First-principles data

- 1T-HfS2: HSE06 calculated smallest direct gap 2.768 eV
- InGaN2 (P3m1): B3LYP calculated smallest direct gap 1.833 eV [experiment: In0.5Ga0.5N (alloy, wurtzite, P63mc): band gap = 1.75 eV (film, 295 K, optical absorption)]